Computed values

Formula; Space group; Case; Functional; Remark; Calculated band-gap energy [eV]; experiment
Pd3S; Cmcm; -; r2SCAN+rVV10; -; 0.00; -
gadolinium trifluoride; Fm-3m, no. 225; -; HSE06; -; 7.83; GdF3 (Pnma): band gap 11.0 eV (film)
TmAgSi; P-62m; -; r2SCAN; 4f levels left out; 0.00; -
Sc2Ti2O7; C2/m, no. 12; -; r2SCAN+U; -; 4.28; -
PbAu2F8; I422, no. 97; -; HSE06; -; 3.65; -
Cd2AuAlSe4; I-42m, no. 121; -; DD-RSH-CAM with spin-orbit coupling; -; 1.61; -
K2PdO2; Immm, no. 71; -; HSE06; -; 3.31; -
sodium indium double tungstate; P2/c, no. 13; -; HSE06; -; 4.78; -
ordered Cu2Cd0.5Zn0.5SnS4; P-42m, no. 111; -; HSE06; -; 1.14; -
Ag2CdGeTe4; I-4; -; r2SCAN+rVV10; -; 0.34; -
Mg11Cd4SnTe16; I-42m, no. 121; -; DD-r2SCANH with spin-orbit coupling; -; 2.05; -
Cu16In8Al7SbSe16S16; P1, no. 1; spin-unpolarized; r2SCANh; -; 1.47; -
Sr3MgGe2O8; C2/c, no. 15; -; HSE06; -; 5.66; -
inverse perovskite Ti3AlN; -; -; HSE06; -; 0.00; -
hafnium diantimonide; C2/m, no. 12; -; r2SCAN; -; 0.00; -
Sm2GaTe; Cmcm; -; r2SCAN; 4f levels left out; 0.00; -
Mg2Al2Te2S3; P-3m1, no. 164; -; HSE06; -; 3.08; -
Mg3Hg12WSe16; I-43m; -; HSE06; -; 0.00; -
M'-type gadolinium orthotantalate; -; -; HSE06; -; 5.65; -
Sc2SbS; Pnma, no. 62; -; HSE06; -; 0.00; -
thortveitite-type Mg2As2O7; C2/m; -; DD-r2SCANH with spin-orbit coupling; -; 7.56; -
X2-yttrium monosilicate; -; -; HSE06; -; 6.51; optical gap 6.69 eV (8 K)
Mg16SiC7; Fm-3m, no. 225; -; r2SCANh; -; 0.70; -
Ta3Fe8Al; P3m1, no. 156; -; r2SCAN; -; 0.00; -
Mg8Zn8Si16BiAs31; P1, no. 1; -; HSEsol; -; 1.59; -
HgRh2S4; Fd-3m; -; G0W0 with spin-orbit coupling; -; 1.31; -
titanium monoarsenide; Fm-3m, no. 225; -; r2SCAN; -; 0.00; TiAs (P63/mmc): band gap 0 eV (metallic, no gap)
telluronevskite (Bi3TeSe2); -; -; r2SCAN+D4; -; 0.00; -
RbLi6TaO6; R-3m; -; r2SCAN+rVV10; -; 4.99; -
CaSb10O10S6; C2/c, no. 15; -; HSE06; -; 2.54; -
Th3Cu4P4O2; I4/mmm, no. 139; -; HSE06; -; 0.00; -
NdHf2F11; Ibam; -; HSE06; 4f levels left out; 8.89; -